| Crystal | Symmetry | Functional | Result | measured |
|---|---|---|---|---|
| orthorhombic LiCrO2 (lithium chromium oxide) | Cmc21 | r2SCAN+U | atomic volume 8.8 Å³ per atom | LiCrO2 (R-3m): volume = 8.76 Å³/atom (diffraction) |
| orthorhombic BiTaSe3 (bismuth tantalum selenide) | Pma2 | DFT (PBE) | atomic volume 25.2 Å³ per atom | - |
| rhombohedral Na5Ir3O12 (sodium iridium oxide) | R-3 | r2SCAN meta-GGA | net spin moment 0.10 Bohr magnetons per atom | - |
| Li3Ni6BeB2 | R-3m | r2SCAN meta-GGA | atomic volume 10.8 Å³ per atom | - |